According to PET-MAD-S 1.6 (machine-learned potential), ZrV5C6 [P4/mmm] has a lowest optical phonon at the zone centre (negative if imaginary) of 97.92 cm⁻¹.
Measurements on MgGeO3 (Pbca) find an optical gap of 5.68 eV (polycrystal, 295 K, diffuse reflectance). At the hybrid DFT (HSE06) level, perovskite magnesium metagermanate [Pnma] shows a calculated band gap of 4.99 eV.
At the PET-OMAD-S (machine-learned potential) level, Al₅N₂P₃ [R3m] ([112̄0] axis strained uniaxially by -0.8%) shows a lowest optical phonon at the zone centre (negative if imaginary) of 67.60 cm⁻¹.
According to vdW-DF-C09, Ag2CdZrS4 [I-42m] (remark: without LO-TO splitting) has a highest zone-center phonon of 366 cm-1.
According to hybrid DFT (HSE06), ZrVSi₂O₇ [C2] has a magnetic moment of 0.27 μB/atom.
According to optB88-vdW, Ge₃SeTe₂ [Immm] has a volume of 27.0 Å³/atom.
According to MACE-MPA-0+D3(BJ) (machine-learned potential), AuAlS2 [Pccm] has a lowest optical phonon at the zone centre (negative if imaginary) of 40.90 cm⁻¹.
According to DFT (PBEsol), InAl₅P₄Sb₂ [P3m1] has a formation energy of -0.30 eV/atom.